Simulation summary

Crystal & Symmetry & System & lab value & Method & Remark & Result \\
\hline
zirconium disulfide & - & sheet & - & optB88-vdW & - & computed smallest direct gap 1.687 eV \\
Cd3ZnS2TeSe & Pm & 1 + 1 superlattice & - & Stillinger-Weber (force field) & - & shear modulus (Hill average) 33.16 GPa; Young's modulus (Hill average) 83.90 GPa; highest zone-centre vibration of the computed cell 403.1 cm⁻¹; Poisson's ratio (Hill average) 0.265; longitudinal speed of sound in a polycrystal 4.431 km/s; transverse speed of sound in a polycrystal 2.504 km/s \\
indium monotelluride & - & sheet & - & optB86b-vdW & - & electron affinity 4.05 eV \\
zincblende zinc oxide & - & - & ZnO (P63mc): volume 11.90 Å³/atom (293 K, diffraction) & rigid-ion Morse (force field) & - & volume 11.7 Å³ per atom \\
VS2 & I-42d & - & - & GGA-PBE & - & volume 25.2 Å³ per atom \\
TiSe2 & - & sheet, two layers, turned 180°, Se over Ti & - & LDA & - & density of states within about 0.2 eV of the Fermi level 0.310 states/eV per atom \\
KNaH2O2 & Pm & - & - & RPBE & - & mean electron mass 0.56 electron masses \\
GaInTe2 & - & sheet, bilayer, 180° twist, Te on top of Te & - & PBE0+D3(BJ)-ATM & doubtful & ionization potential 5.77 eV \\
GaInS2 & - & sheet, bilayer, 180° twist, S on top of S & - & PBE+D3(BJ) & - & lattice constant a 3.722 Å; mean distance to the nearest neighbour 2.446 Å; height between the outermost atoms 13.54 Å; spacing of the two layers' centres 8.586 Å \\
AsPtSr & No. 194 & - & band gap 0 eV (a metal, no gap) & GGA-PBEsol & - & computed band gap 0.00 eV \\
MgZnCd2Te4 & P-4m2 & 1 + 1 superlattice & - & LDA & - & mean electron mass 0.09 electron masses \\
Ge2SiCAs4O2 & P1 & 1 + 1 superlattice & - & MACE-MPA-0 (machine-learned potential) & - & elastic Debye temperature 247.8 K \\
BiSbSe3 & Cc & - & - & MACE-MPA-0 (machine-learned potential) & - & energy of formation -0.26 eV per atom \\
BrClLi2 & No. 166 & (2+2) SL & - & r²SCAN & - & volume 18.6 Å³ per atom \\
SSnTe & - & sheet, 2L, θ = 180°, Te atop S & - & optB86b-vdW & - & density of states within about 0.2 eV of the Fermi level 0.436 states/eV per atom; binding energy of the two layers 0.252 J/m² \\
MgN4Si2Zn & No. 156 & (1+1) SL & - & revPBE+D3(BJ) & - & computed band gap 0.86 eV \\
S2Se2SnZr & No. 156 & (2+2) SL & - & PBE+D3(BJ) & - & mean electron mass 0.50 electron masses \\
Ce2TeI2 & - & sheet & - & PBEsol+D3 & - & work function 3.82 eV \\
Bi2SeTe2 & - & sheet, 2L, parallel, top-layer Te over bottom-layer Bi & - & GGA-PBE & doubtful & ionization potential 5.77 eV \\
HfLaO6RbZr & No. 38 & (2+2) SL & - & GGA-PBE & - & mean electron mass 0.76 electron masses \\
GeSiTiV & No. 47 & (2+2) SL & - & r²SCAN & - & density of states within about 0.4 eV of the Fermi level 0.567 states/eV per atom \\
Pb2S2SeSn2Te & No. 7 & (2+2) SL & - & GGA-PBEsol & - & density 7.069 g/cm³; mean distance to the nearest neighbour 2.902 Å; lattice constant a 7.344 Å; lattice constant b 8.499 Å; lattice constant c 7.365 Å; β of the conventional cell 109.5 ° \\
VTeSe & - & sheet & - & LDA & - & density of states within about 0.2 eV of the Fermi level 0.720 states/eV per atom; spin polarisation near the Fermi level 0.19 %; largest spin moment on one atom 0.644 μB \\
Sb2SeTe2 & - & sheet, 2L, θ = 180°, Te atop Sb & - & HSE06@PBE & doubtful & ionization potential 5.32 eV \\